Ti3Zn2NiInAl2 [Amm2] by optPBE-vdW -> V/N 15.9 Å³/atom
Pb2HgSeTe2 [Imm2] by GGA-PBEsol -> V/N 29.6 Å³/atom
LiYCl4 [C2/m] by r2SCAN+D3(BJ) -> V/N 24.9 Å³/atom
Mn2SnS4 [Cmmm] by r²SCAN -> V/N 20.1 Å³/atom
TiPtS2Se2 [P-3m1], at 6 GPa by r2SCAN+D3(BJ) -> V/N 18.1 Å³/atom
MnVFe10 [C2/m] by GGA-PBEsol (remark: doubtful) -> V/N 10.9 Å³/atom
V3Ta2TiC6 [P4mm] by HSE -> V/N 9.8 Å³/atom
BaSrAgBi [F-43m], at 4 GPa by LC-ωPBE+SOC -> V/N 31.2 Å³/atom
dolomite-type SrMgC2O6 by SevenNet-l3i5 (machine-learned potential) -> V/N 11.9 Å³/atom
platinum monosilicide [P4/nmm] by PET-OMAD-S (machine-learned potential) -> V/N 14.4 Å³/atom; vs experiment: PtSi (Pnma): volume 14.95 Å³/atom (diffraction)
hexagonal La2O3 [P-3m1], -1.5% uniaxial strain along [11-20] by MS1 -> V/N 16.4 Å³/atom; vs experiment: unstrained La2O3 (Ia-3): volume 18.62 Å³/atom (diffraction)
chlorine(V) fluoride [Cmc2_1] by PET-OMAD-S+D3(BJ) (machine-learned potential) (remark: doubtful: it relaxed to a cell whose proportions differ from the given one's by over 8%) -> V/N 15.1 Å³/atom